Computed values

Pb2GeSi9C12 (P3m1); HSE06 (remark: doubtful: it includes the strain energy of another functional's geometry); energy relative to the composition-weighted average of PbSi3C4 and GeSi3C4 in their P-43m forms: 6.366 meV atom⁻¹
Ga4Sr (I4/mmm); PBE+D3(BJ); calculated E_gap: 0.00 eV
Rh, (111) facet, 11.1 Å thick; SevenNet-l3i5 (machine-learned potential); surface energy γ: 1.58 J m-2
orthorhombic InS, (010) facet, 16.0 Å thick; LDA (remark: doubtful: it includes the strain energy of another functional's geometry); surface energy γ: 0.88 J m-2
PtNa2C2 (P-3m1), neutral Cu interstitial, relative to the pure elements, supercell of 30 atoms; r²SCAN (remark: doubtful); E_f: 0.84 eV
BaSnF4 (P4/nmm), sheet, 2 layers; PBE+D3(BJ); calculated lowest direct band-gap energy E_dir: 3.365 eV
Al2GaN3 (P3m1), neutral N vacancy defect (next to 1 Al and 3 Ga), simulation box of 24 atoms; PBE+D3(BJ) (remark: doubtful); M_tot per cell: 0.124 μ_B; highest spin magnetic moment among all atomic sites: 0.016 μ_B
MnSbSe2I (C2/m), Sn substituting for Sb, 16.7% Sn doping; r²SCAN; M_tot per cell: 29 μ_B; highest spin magnetic moment among all atomic sites: 4.415 μ_B
PdFe (R-3m), (11-20) facet, 8.0 Å thick; PBEsol; workfunction: 4.57 eV
CoP3 skutterudite, Ni substituting for Co, on 1 of 8 sublattice sites; PBE; a: 7.731 Å; mean dopant-site bond length (CN = 6): 2.265 Å; per-atom volume change ΔV/V_0: 0.516 %
Zn2Hg4S3Te3 (Pm); PBEsol; calculated E_gap: 0.00 eV
alpha-TiNI (Pmmn), two-dimensional structure, number of layers: 1; LDA; workfunction: 5.54 eV
hydrophilite (CaCl2), (001) facet, 8.2 Å thick; r²SCAN; IP: 7.47 eV
KBr (Pm-3m); PBE; calculated E_gap: 3.87 eV; vs measured: KBr (rock salt, Fm-3m): band gap 7.4 eV (mostly low-temperature values)
ZnCdMgO3 (P3m1), neutral Cd-on-Mg antisite defect, relative to the pure elements, supercell of 24 atoms; PBE; E_f: 3.92 eV
Al4As3Sb (R3m); PET-MAD-S 1.6+D3(BJ) (machine-learned potential) (remark: without LO-TO splitting); highest Γ-point phonon frequency: 381 1/cm
TaW2N3 (P-6m2), neutral N vacancy (next to 3 Ta and 3 W), 24-atom cell; PBEsol; density of states within about 0.4 eV of the Fermi energy: 0.394 states/eV per atom
hexagonal La2O3, (0001) facet, 12.1 Å thick; PBEsol; electron affinity χ: 1.54 eV; vs measured: La2O3 (P-3m1): electron affinity 1.9 eV
Mg3Zn2HgO6 (C2); HSE06; calculated E_gap: 2.50 eV
PdAs2 (Pa-3), (001) surface, 6.0 Å film; r²SCAN; electron affinity χ: 4.89 eV
B27 TiSi, (100) facet, 12.9 Å thick; PBE+D2; calculated E_gap: 0.00 eV; vs measured: bulk TiSi (Pnma): band gap 0 eV (metallic, no gap)
D022 Ni3V, (100) facet, 5.2 Å thick; PBE; density of states within about 0.2 eV of the Fermi energy: 1.421 states/eV per atom
alpha-SnO (P4/nmm), sheet, 2 layers; r²SCAN+rVV10; calculated E_gap: 1.15 eV; vs measured: SnO (P4/nmm): optical gap 4.2 eV (nanostructure, 1 layer, electron energy-loss onset)
InAgTe2 (R-3m), neutral Te-on-Ag antisite defect, simulation box of 28 atoms; r²SCAN; density of states within about 0.4 eV of the Fermi energy: 0.366 states/eV per atom
SnSi5C4Ge2 (P3m1); AM05; density of states within about 0.4 eV of the Fermi energy: 0.185 states/eV per atom
Cs2SeBr6 (Fm-3m), (111) facet, 18.5 Å thick; PBEsol; surface energy γ: 0.07 J m-2
alpha-Pt2Si; PBEsol; a: 3.927 Å; unit-cell edge length c: 5.933 Å; vs measured: a = 3.933, c = 5.91 Å (α, ZrH2 type, at 34 at.% Si)
In2Ga2AlAs5 (Cm), Cd substituting for In (site 1 of 2), 1 in 6; RPBE (remark: doubtful: it includes the strain energy of another functional's geometry); substitution energy E_sub: 0.79 eV
CuAgTi2 (P4mm), (110) facet, 4.5 Å thick; PBEsol; surface energy γ: 1.86 J m-2
α-AlLiO2, (11-20) facet, 5.7 Å thick; PBE; surface energy γ: 1.85 J m-2
SnGe2N4 (P21/m), Ga substituting for Ge (site 1 of 2), 1 in 12; PBEsol (remark: doubtful); M_tot per cell: 0.195 μ_B; highest spin magnetic moment among all atomic sites: 0.164 μ_B
Hf2Mn (Fd-3m), neutral Hf vacancy (6-fold site), 24-atom cell; PBEsol; density of states within about 0.4 eV of the Fermi energy: 1.016 states/eV per atom